{"formula": "Zn2SeTe", "sg": "P3m1", "xc": "GGA-PBE", "hole mass (harmonic mean over directions) [m_e]": 0.196, "shear modulus (Hill average) [GPa]": 23.54, "Young's modulus (Hill average) [GPa]": 60.94, "elastic constant C11 [GPa]": 82.31, "elastic constant C12 [GPa]": 36.03}
{"formula": "SnHfSiO6", "sg": "P2", "case": "+2% uniaxial strain along [010]", "xc": "GGA-PBEsol", "longest distance from Si to its first shell of neighbours [Å]": 1.627, "mean transverse strain [%]": -0.909}
{"formula": "hexagonal-diamond Ge", "xc": "HSE", "calculated band gap [eV]": 0.39}
{"formula": "Sn2GeSi2", "sg": "Imm2", "xc": "GGA-PBEsol", "formation energy [eV/atom]": 0.12}
{"formula": "niobium rhenium sulfide (NbReS4)", "case": "two-dimensional structure", "xc": "RPBE", "electron affinity [eV]": 4.45}
{"formula": "Ga2O3", "sg": "R-3", "case": "-1.2% uniaxial strain along [0001]", "xc": "PBE0@PBE", "calculated band gap [eV]": 5.19, "expt.": "unstrained Ga2O3 (β, monoclinic): band gap = 4.8 eV (approximate)"}
{"formula": "cobalt nickel lead germanide (Co2Ni2PbGe)", "sg": "P3m1", "case": "under an applied pressure of 2.5 GPa", "xc": "GGA-PBEsol", "lattice constant a [Å]": 4.012, "lattice constant c [Å]": 5.489, "density [g/cm³]": 11.18, "mean distance to the nearest neighbour [Å]": 2.373, "shortest distance from Ge to its first shell of neighbours [Å]": 2.264, "longest distance from Ge to its first shell of neighbours [Å]": 2.436}
{"formula": "scandium niobium oxide (ScNbO4)", "sg": "P-4m2", "xc": "GGA-PBEsol", "remark": "doubtful", "electron effective mass [m_e]": 0.58}
{"formula": "SSeI4", "sg": "Cmmm", "case": "under an applied pressure of 2 GPa", "xc": "PBE0@PBE", "calculated smallest direct gap [eV]": 2.002}
{"formula": "IrCoSi2", "sg": "Pmn21", "xc": "PET-OMat-S (machine-learned potential)", "remark": "without LO-TO splitting", "highest zone-center phonon [cm-1]": 474}
{"formula": "Bi2Sb2S3Te2Se", "case": "sheet", "xc": "AM05", "remark": "doubtful", "ionization potential [eV]": 4.96}
{"formula": "1T-PtSe2", "sg": "P-3m1", "xc": "PBE+D3(BJ)", "volume [Å³/atom]": 19.8, "expt.": "volume = 20.18 Å³/atom (diffraction)"}
{"formula": "intermetallic Ti2TaAlRu4", "sg": "P4/mmm", "xc": "WC", "density of states within about 0.2 eV of the Fermi level [states/eV per atom]": 0.189}
{"formula": "zeta-Nb2O5", "case": "-1% strain applied along the [100] axis", "xc": "GGA-PBEsol", "calculated band gap [eV]": 2.67, "expt.": "unstrained Nb2O5 (phase not stated): band gap = 3.4 eV (approximate)"}
{"formula": "hafnium zirconium titanium nitride (Hf3ZrTi2N6)", "sg": "P-1", "case": "(001) in-plane biaxial strain of +1.6%", "xc": "r²SCAN", "volume [Å³/atom]": 11.3}
{"formula": "Pd2GeSi", "sg": "C222", "xc": "GGA-PBEsol", "density of states within about 0.2 eV of the Fermi level [states/eV per atom]": 0.363, "mean Fermi velocity [10⁵ m/s]": 5.178}
{"formula": "Sc4NOCl4", "case": "two-dimensional structure", "xc": "GGA-PBEsol", "mean distance to the nearest neighbour [Å]": 2.351, "height between the outermost atoms [Å]": 5.688, "lattice constant a [Å]": 3.327, "lattice constant b [Å]": 5.762, "mean distance from the N site to its 6 nearest neighbours [Å]": 2.222}
{"formula": "ZnCdGeSiO6", "sg": "R3", "xc": "HSE06@PBE", "calculated smallest direct gap [eV]": 4.425}
{"formula": "hafnium niobium titanium oxide (HfNbTi2O8)", "sg": "P422", "xc": "DFT-LDA", "remark": "doubtful", "density of states within about 0.4 eV of the Fermi level [states/eV per atom]": 0.349, "spin polarisation near the Fermi level [%]": 49.43}
{"formula": "MgCdSnGeO6", "sg": "R3", "case": "+3% biaxial strain parallel to (0001), zero out-of-plane strain", "xc": "PBE0@PBE", "calculated smallest direct gap [eV]": 3.435}
{"formula": "ZrTiSiGe", "sg": "Pm", "xc": "RPBE", "formation energy [eV/atom]": -0.70}
{"formula": "PbMgSSe", "sg": "P3m1", "xc": "DFT-LDA", "hole mass (harmonic mean over directions) [m_e]": 0.568}
{"formula": "B1-MoN", "xc": "GGA-PBE", "density of states within about 0.2 eV of the Fermi level [states/eV per atom]": 0.859, "mean Fermi velocity [10⁵ m/s]": 5.919, "energy relative to the NiAs type structure [meV/atom]": 384.4}
{"formula": "PbCdSSe", "sg": "P63mc", "case": "-2.25% uniaxial strain along [0001], other dimensions held", "xc": "GGA-PBE", "remark": "doubtful", "mean electronic relative permittivity": 8.464, "long-wavelength refractive index (mean over directions)": 2.909}